Calculated properties

Y2UO6 (P-3m1, #164); r2SCAN, with faces that PET-OMat relaxed and DFT didn't; E_f of a 5 nm particle (ML-relaxed slabs, no DFT relaxation): -3.637 eV/atom
HfSi3 (Cmcm, #63); r²SCAN; theoretical density: 6.76 g/cm^3; ΔE vs. competing phases: 117 meV per atom; cohesive energy: 5.40 eV/atom; Fermi-level density of states: 0.23 per eV per atom
Ba2Ca(O2)3 (C2/m); r2SCAN+rVV10; total magnetic moment per atom: 0.0 Bohr magnetons per atom
BAs, doped with 10^19.2 cm⁻³ Be, grown at 900 °C with anion share 0.2 and 10^−2 bar of hydrogen, annealed at 900 °C; HSE06 (33% exact exchange in cubic BN) with charge corrections; acceptor energy level: 0.0488 eV
KAcMo2O8 (I-4, #82); HSE06; calculated minimum direct band gap: 5.23 eV
ordered Sr1.5Ca1.5B2O6 (R32, #155); r²SCAN; theoretical density: 3.70 g/cm^3; ΔE vs. competing phases: 14 meV per atom; cohesive energy: 6.31 eV/atom
threefold vacancy beside Ti in HfO2 at Δμ(O) = −4.5 eV; our DFT code (r2SCAN, Freysoldt) (remark: Fermi level 2 eV below the conduction edge); E_form: 1.51 eV
LiNpO4 (P2_1/c, #14); HSE06; calculated bandgap energy: 3.2 eV
L12 TiNi3; PBE; ΔH_f: -0.5 eV/atom [expt.: TiNi3 (P63/mmc): formation enthalpy = -0.454 eV/atom (solution calorimetry in liquid Al)]
Tb2Co2Al (Immm, #71); r²SCAN (remark: 4f moments left out); total magnetic moment per atom: 0.0 Bohr magnetons per atom
SnS, doped with 10^16.3 cm⁻³ Ag, grown at 300 °C with anion share 1; VASP (PBEsol with hybrid band edges) (remark: an upper limit); log₁₀(compensating charge density/cm⁻³): 12
ZrF6-pillared Ni(pyrazine)2 framework at a strain of +0.9%; r2SCAN-D4 geometry with van der Waals radii; largest free sphere diameter D_f: 3.06 Å
ReRh2Pt (P4/mmm, #123); r²SCAN; V/N: 14 Å³ per atom
InAlO3 (Pnma, #62); r²SCAN; total magnetic moment per atom: 0.0 Bohr magnetons per atom
GeSi6C7 (Cmc2_1, #36); r²SCAN; theoretical density: 3.66 g/cm^3; ΔE vs. competing phases: 62 meV per atom; cohesive energy: 6.28 eV/atom
K2Ca2Si2O7 (P-31m, #162); r²SCAN; theoretical density: 3.10 g/cm^3; ΔE vs. competing phases: 11 meV per atom; cohesive energy: 5.65 eV/atom
Si: the Si(001) surface with 1 As, 2 P and 2 H added, structure 4b1b35; our DFT code (PBEsol); energy change from the start: -2.41 eV
GdAlSi (P-6m2, #187); r²SCAN; theoretical density: 5.75 g/cm^3; ΔE vs. competing phases: 14 meV per atom; cohesive energy: 4.74 eV/atom; Fermi-level density of states: 0.17 per eV per atom
InOF (Fddd, #70); r²SCAN; V/N: 13 Å³ per atom [expt.: volume = 12.48 Å³/atom (diffraction)]
Pd2Pt2In (1 1 2) surface (C2/m, #12); r²SCAN; non-dissociative CH4 adsorption energy with the r2SCAN functional: -0.08 eV; r2SCAN energy of CH4 fragments coadsorbed on neighboring sites: 0.01 eV
ZrP2 (Pnma, #62); r²SCAN; theoretical density: 5.03 g/cm^3; cohesive energy: 5.24 eV/atom; Fermi-level density of states: 0.13 per eV per atom [expt.: density = 5.098 g/cm³ (X-ray)]
Ca2H2S3 (P-3m1, #164); r²SCAN (remark: without LO-TO splitting); highest optical phonon frequency at Γ: 2707 cm^-1
Os2AlB2 (1 0 1) surface (I4/mmm, #139); PBE; surface formation energy: 2.6 J/m^2
PrAg2Ge2 (I4/mmm, #139); r²SCAN (remark: 4f moments left out); total magnetic moment per atom: 0.0 Bohr magnetons per atom
L10 AgAu (1 0 1) surface; r²SCAN; surface formation energy: 0.9 J/m^2
La2ZrS5 (Pnma, #62); r²SCAN; total magnetic moment per atom: 0.0 Bohr magnetons per atom
B33 ZrNi (1 1 1) surface (Cmcm, #63), treated as non-magnetic; r²SCAN; surface formation energy: 1.8 J/m^2
LaRhSi (P213), (210) surface; PET-MAD, on structures that it relaxed and DFT didn't (remark: on (210), nearest to Si); energy barrier for N2(ads) dissociation from a machine learning force field (MLFF), with structures optimised by the same model: 0.59 eV; co-adsorption energy of neighbouring N2 fragments from a machine-learning interatomic potential at its own optimised geometries: -3.17 eV
chalcopyrite CuAlS2 (I-42d, #122); DD-RSH-CAM with spin-orbit coupling; calculated bandgap energy: 3.9 eV [expt.: band gap = 3.5 eV (chalcopyrite, 298 K)]
GaN: the GaN(10−10) surface with 2 N and 4 H added, structure 6be60b; our DFT code (PBEsol); energy change from the start: 0.00 eV
Cs2SnBr2Cl4 (I4/mmm, #139); the study of doping limits (r2SCAN+rVV10, against HSE06's band edges); p-type dopability limit above the valence band edge: 0.31 eV; upper limit of the Fermi level under n-type doping, measured down from the CBM: -0.64 eV
HgSnCl6 (P312, #149); r2SCAN+rVV10; calculated bandgap energy: 1.3 eV